Computed values

crystal, space group, system, theory, remark, result, measured
CdAl2Se2Te2, "C2, no. 5", biaxially strained by -1.5% in the (001) plane, SevenNet-0 (machine-learned potential), -, volume 29.2 Å^3/atom, -
zincblende Sn0.5Si0.5, -, -, PBE, -, computed band gap 0.54 eV, -
TiSiC2, "P3m1, no. 156", -, SCAN, -, density of states within about 0.4 eV of the Fermi energy 0.408 states/eV per atom, -
InCuO, Cmme, -, PBEsol, -, lattice parameter a 5.946 Å; ρ 6.320 g/cm³; mean NN distance 1.992 Å, -
wurtzite cadmium(II) telluride, -, -, r2SCAN, -, volume 35.0 Å^3/atom, CdTe (F-43m): volume = 34.01 Å³/atom (diffraction)
CuGaW2O8, "P2, no. 3", uniaxial [001] strain of -2.4%, r2SCAN, -, volume 10.6 Å^3/atom, -
Mg3Na2P2S, "P4/mmm, no. 123", biaxially strained by -1.6% in the (001) plane, SevenNet-0 (machine-learned potential), without LO-TO splitting, maximum zone-center phonon frequency (no LO-TO splitting) 367 cm^-1, -
SiO2 (silicon(IV) oxide), "Cc, no. 9", uniaxial [010] strain of -2.4%, PBEsol, -, computed band gap 5.65 eV, unstrained SiO2 (phase not stated): band gap = 9.0 eV (300 K)
Sn3SiC4, P-43m, -0.5% biaxial strain in the (001) plane, PET-OMat-S (machine-learned potential), -, elastic strain energy 0.579 meV per atom; mean in-plane stress σ_∥ (positive = tensile) -1.277 GPa, -
InCrCN, "P4/mmm, no. 123", -, SevenNet-0 (machine-learned potential), -, volume 11.7 Å^3/atom, -
Pb2SnTiO6, "Pmm2, no. 25", -, PBE, -, volume 14.9 Å^3/atom, -
K5AgSe3, P-62m, -1.5% biaxial strain in the (0001) plane, HSE06@PBE, -, computed band gap 1.94 eV, -